{"formula": "Lu2 Mo4 O15", "sg": "P21/c, #14", "xc": "r2SCAN", "phononic thermal conductivity κph parallel to the crystallographic a axis at 300 K from the BTE at the r2SCAN level [W/m·K]": 1.30, "lattice thermal cond. κ_latt ∥ b (T = 300 K, r2SCAN, Boltzmann eq.) [W/m·K]": 1.37, "κph ∥ c (300 K, BTE, r2SCAN) [W/m·K]": 1.03, "r2SCAN BTE mean free path Λ50 at 50% thermal conductivity accumulation at 300 K [nm]": 14.6, "Tr(κL)/3 of the isotopically pure material at 300 K (BTE, r2SCAN functional) [W/m·K]": 1.23, "four-phonon scattering fraction for heat-carrying modes at 300 K from the Boltzmann transport equation with r2SCAN [%]": 31.3}
{"formula": "Cd1 Mn1 O4 Sn1", "sg": "Imma, #74", "case": "temperature: 300, mass of: Mn, mass: 112.4", "xc": "Boltzmann equation in r2SCAN+U, with Mn's mass set to 112.4", "mean phonon Γ/ω at 300 K (r2SCAN+U BTE, atomic mass of one species altered) [%]": 2.10, "κC/(κP + κC) at T = 300 K (phonon BTE, r2SCAN+U, mass substitution on one element) [%]": 3.00, "relative contribution of four-phonon processes to the scattering of heat-carrying modes at 300 K, from the r²SCAN+U Boltzmann transport equation with the atomic mass of one element modified [%]": 6.0, "phonon MFP at 50% κL accumulation at 300 K from the r2SCAN+U BTE with the atomic mass of one element modified [nm]": 82.3}
{"formula": "CrFe14Si", "sg": "Cmmm", "xc": "r2SCAN", "volumetric mass density [g/cm^3]": 7.63, "energy above the convex hull of competing phases [meV per atom]": 38, "cohesive energy [eV/atom]": 4.62, "Fermi-level density of states [per eV per atom]": 0.58}
{"formula": "Ga4 Pr1", "sg": "Imma, #74", "xc": "r2SCAN", "remark": "4f moments left out", "net magnetization [μ_B/atom]": 0.00}
{"formula": "gamma-Nb4N3", "xc": "phonons alone in r2SCAN, at 300 K", "conduction-electron mean free path at 300 K calculated with r2SCAN plus any correction for spin-orbit interaction [nm]": 3.4, "phonon-limited electrical resistivity at 300 K (r2SCAN, including any spin-orbit correction) [μΩ·cm]": 35.86}
{"formula": "Cu2 Mg1 Sn1 Te4", "sg": "I-42m, #121", "xc": "r2SCAN+rVV10", "r2SCAN-BTE phonon thermal conductivity at 300 K, maximised over all directions [W/m·K]": 6.43}
{"formula": "Ba3InN", "sg": "C2/m", "xc": "rev-vdW-DF2", "net magnetization [μ_B/atom]": 0.00}
{"formula": "Ga1 Ge2 Na1 O6", "sg": "C2/c, #15", "xc": "r2SCAN", "volumetric mass density [g/cm^3]": 4.87, "energy above the convex hull of competing phases [meV per atom]": -6, "cohesive energy [eV/atom]": 4.82}
{"formula": "(111) Fe6 Mn1 Si1 surface", "sg": "Cmmm, #65", "xc": "r2SCAN", "surface energy σ [J m-2]": 2.42}
{"formula": "(10-17) dolomite-type SrMg(CO3)2 surface", "xc": "r2SCAN", "surface energy σ [J m-2]": 0.64}
{"formula": "Ti4CN2", "sg": "Cmcm", "xc": "r2SCAN", "atomic volume [Å3/atom]": 10.6}
{"formula": "(100) ZnAl2O4 spinel surface", "xc": "r2SCAN", "remark": "may be polar", "surface energy σ [J m-2]": 2.29}
{"formula": "(100) Mn3 Pt7 surface", "sg": "C2/m, #12", "xc": "r2SCAN", "surface energy σ [J m-2]": 1.76}
{"formula": "Ta5Mo4Fe", "sg": "R-3m", "case": "wavelength: 633, thickness: 10", "xc": "r2SCAN", "average C_abs/V of a small sphere in water (λ = 400–700 nm) [μm² per μm³]": 12.1, "average C_abs/V of a small sphere in water (λ = 700–1350 nm) [μm² per μm³]": 4.027, "average interband ε2 from 800 to 2500 nm": 49.1}
{"formula": "Nb5 Sb4", "sg": "I4/m, #87", "xc": "PBEsol", "atomic volume [Å3/atom]": 20.7, "measured": "volume = 21.02 Å³/atom (diffraction)"}
{"formula": "ilmenite ZnSnO3", "xc": "r2SCAN+U", "G-modulus [GPa]": 48, "tensile modulus [GPa]": 131}
{"formula": "cubic CdS", "sg": "F-43m, #216", "xc": "at 0 K, r2SCAN+rVV10", "maximum rij^S [pm/V]": 3.64, "maximum clamped electro-optic figure of merit n³r [pm/V]": 46.8, "max. n³r^S/ε (ε parallel to the field) [pm/V]": 5.26}
{"formula": "Be1 Ge1 Lu1", "sg": "P-6m2, #187", "xc": "the bands' velocities (r2SCAN, with PBEsol's spin-orbit correction)", "ħω_p (r2SCAN, incl. any SOC correction) [eV]": 4.95}
{"formula": "Os3 Re1 Si4", "sg": "R3, #146", "xc": "r2SCAN", "compression modulus [GPa]": 236}
{"formula": "Ba3 La1 O4", "sg": "C2/m, #12", "xc": "r2SCAN", "volumetric mass density [g/cm^3]": 6.40, "energy above the convex hull of competing phases [meV per atom]": 25, "cohesive energy [eV/atom]": 5.54, "Fermi-level density of states [per eV per atom]": 0.23}
{"formula": "L10 FePd", "xc": "r2SCAN+DMFT at 600 K with a fixed double counting", "DMFT-calculated S²/ρ in the PM phase at 600 K [μW/(cm K²)]": 1.0}
{"formula": "Al1 C4 Zr6", "sg": "Cmcm, #63", "xc": "r2SCAN", "remark": "the magnetic order is undecided", "maximum on-site magnetic moment [μ_B]": 0.05, "magnetization [T]": 0.02, "absolute spin polarisation at the Fermi level [%]": 4}
{"formula": "Cs6 F16 Ni5", "sg": "Cmce, #64", "xc": "r2SCAN", "atomic volume [Å3/atom]": 17.8}
{"formula": "Ca2 O4 Ti1", "sg": "Pbca, #61", "xc": "HSE06", "calculated smallest direct gap [eV]": 4.02, "volumetric mass density [g/cm^3]": 3.69, "energy above the convex hull of competing phases [meV per atom]": 48}